DFT results

Formula	Space group	Case	Theory	Remark	Result	expt.
K2N2Cl	C2/m, #12	-	PET-MAD-S 1.6 (machine-learned potential)	-	volume 24 Å³ per atom	-
CrMn2Ni	P4/mmm	+1.5% uniaxial strain along [100], other dimensions held	r2SCAN meta-GGA	doubtful	lowest optical phonon at the zone centre (negative if imaginary) 172.5 cm⁻¹	-
Ga6P5As	P-4m2, #115	-	PET-OMAD-S (machine-learned potential)	-	mean lattice thermal conductivity at 300 K 36.16 W/(m K); lattice thermal conductivity across the c axis at 300 K 39.62 W/(m K); lattice thermal conductivity along the c axis at 300 K 29.25 W/(m K); mean lattice thermal conductivity at 300 K with a single isotope of each element 37.47 W/(m K)	-
Tl2HSBr	P4mm, #99	in the Tl2HSI lattice	DFT (PBEsol)	without LO-TO splitting	top optical phonon 2532 cm⁻¹	-
HfAuAgZn	F-43m	on the lattice of HfAuCuZn	HSE06 hybrid DFT	-	lowest optical phonon at the zone centre (negative if imaginary) 118.3 cm⁻¹	-
BaCu2Al	R-3m	-	DFT (PBEsol)	-	density of states within about 0.2 eV of the Fermi level 0.547 states/eV per atom; mean Fermi velocity 5.401 10⁵ m/s; Drude plasma energy (mean over directions) 5.066 eV; Drude plasma energy (in the basal plane) 5.884 eV; Drude plasma energy (along c) 2.782 eV; resistivity times mean free path, ρλ (mean over directions) 13.92 10⁻¹⁶ Ω m²	-
Sn2Zn	C2/m, #12	-	r2SCAN meta-GGA	-	energy of formation 0.3 eV per atom	-
Mg2PbSe4	I-42m	-	DFT (PBEsol)	-	theoretical smallest direct gap 0.563 eV	-
B4P2AsSb	P-4m2, #115	-4.5% strain applied along the [001] axis	r2SCAN meta-GGA	-	mean transverse strain 1.004 %	-
Pb3Sc4O9	R-3	on the lattice of Ba3Sc4O9	DFT (PBEsol)	without LO-TO splitting	top optical phonon 691 cm⁻¹	-
ZnAgCuSiTe4	I-4, #82	-	DFT (PBEsol)	-	volume 27 Å³ per atom	-
In4Al3P4As3	R3m	-	PET-MAD-S 1.6 (machine-learned potential)	-	energy of formation -0.5 eV per atom	-
BiLu2SbO6	R3, #146	-	r2SCAN meta-GGA	without LO-TO splitting	top optical phonon 698 cm⁻¹	-
Pt4AsP6N	P1, #1	-	HSE06 hybrid DFT	-	volume 15 Å³ per atom	-
SnSrSe2	R-3m, #166	-	PET-OMat-S (machine-learned potential)	without LO-TO splitting	top optical phonon 143 cm⁻¹	-
ZnV4GeC2	P-6m2, #187	-	HSE06 hybrid DFT	-	theoretical band gap 0.0 eV	-
La6As2SbBi3	C2/m	at 1.5 GPa	DFT (PBEsol)	-	volume 32 Å³ per atom	-
Sc6TeS12	R-3	-	HSE06 hybrid DFT	-	volume 21 Å³ per atom	-
Pb6SSe5	C2/m, #12	(100) biaxial strain, ε = -1%	GFN1-xTB (tight binding)	-	energy relative to the unstrained cell 1.028 meV/atom; mean in-plane stress, positive in tension -0.725 GPa	-
Ga2Ca2Se5	P-3m1, #164	-	HSE06+D3	-	volume 26 Å³ per atom	-
BaHN	I4mm, #107	-	DFT (PBEsol)	-	bulk modulus 51 GPa	-
NbSnK2O6	Fm-3m, #225	-	DFT (PBEsol)	-	density of states within about 0.2 eV of the Fermi level 0.503 states/eV per atom; shear modulus (Hill average) 88.94 GPa; Young's modulus (Hill average) 224.4 GPa; elastic constant C11 324.8 GPa; elastic constant C12 72.86 GPa; elastic constant C44 70.25 GPa	-
Ga2Ru	I4/mmm, #139	-	PET-OMAD-S (machine-learned potential)	-	elastic constant C44 113.0 GPa; Poisson's ratio (Hill average) 0.278; longitudinal speed of sound in a polycrystal 5.425 km/s; transverse speed of sound in a polycrystal 3.011 km/s; elastic Debye temperature 416.0 K	Ga2Ru (orthorhombic TiSi2 type, Fddd): Debye temperature 450 K (ceramic, from elastic constants, ultrasonic pulse echo)
ordered Ge0.5Si0.5C	P-6m2, #187	+1% [11-20] uniaxial strain, lateral dimensions fixed	PBEsol+D3(BJ)+SOC	-	theoretical band gap 1.5 eV	-